compound	space group	system	expt.	theory	result
full-Heusler SnPd<sub>2</sub>Lu	-	shear strain of +0.75% between the [001] and [110] directions	unstrained SnPd2Lu (Fm-3m): electron–phonon coupling constant = 0.58 (polycrystal, by McMillan's formula, inverted McMillan formula from Tc and the Debye temperature)	r2SCAN	min. optical phonon freq. at Γ (imag. as negative) 71.60 1/cm; λ<sub>ep</sub> 0.846; electron mean free path (EMFP) at room temperature 4.200 nm
Rb4AgH5	R-3m	-	-	HSE06	min. optical phonon freq. at Γ (imag. as negative) -436.0 1/cm
TaNi	P21/m	-	-	HSE06	min. optical phonon freq. at Γ (imag. as negative) 63.31 1/cm
Tl<sub>2</sub>LaAcSe<sub>2</sub>S<sub>2</sub>	No. 10	shear strain of +1.5% between the [010] and [100] directions	-	PBEsol	min. optical phonon freq. at Γ (imag. as negative) 18.57 1/cm; orientationally averaged electronic relative permittivity ε<sub>r</sub>,∞ 7.476; polarization-averaged long-wavelength refractive index 2.734